Calculated properties

crystal & symmetry & case & expt. & theory & remark & result \\
\hline
2H-CuGaO₂ & - & -1% strain applied along the [0001] axis & unstrained CuGaO2 (Pna21): band gap 1.47 eV (powder, diffuse reflectance absorption edge) & LDA (VWN) & - & calculated min. direct gap 1.734 eV \\
Fe₂S₂SeTe & Pm, no. 6 & - & - & hybrid DFT (HSE06) & doubtful & calculated min. direct gap 0.529 eV \\
CaBi2O6 & P-31m & +0.5% biaxial strain in the (10-10) plane & - & hybrid DFT (HSE06) & - & calculated min. direct gap 3.018 eV; directionally averaged hole effective mass (harmonic mean) 3.910 m_e; strain-induced change in total energy 0.193 meV per atom; mean in-plane stress (negative in compression) 0.694 GPa \\
Al₂Mg₃P₄ & C2/c, no. 15 & - & - & WC & - & calculated min. direct gap 1.506 eV \\
In₇N₂P₅ & I4̄m2, no. 119 & - & - & hybrid DFT (HSE06) & - & calculated min. direct gap 0.470 eV \\
La2ZnPtO6 & P21/c & - & - & DFT (r2SCAN) & - & calculated min. direct gap 2.048 eV \\
S₃Sb₂ & P2₁/m, no. 11 & - & S3Sb2 (Pnma): smallest direct gap 1.72 eV (single crystal, direct, optical absorption) & WC & - & calculated min. direct gap 1.127 eV \\
Hg₂SSe₃Zn₂ & P3m1, no. 156 & ε_biax = +0.8% in the (0001) plane & - & hybrid DFT (HSE06) & - & calculated min. direct gap 0.806 eV; strain-induced change in total energy 0.891 meV per atom; mean in-plane stress (negative in compression) 0.798 GPa \\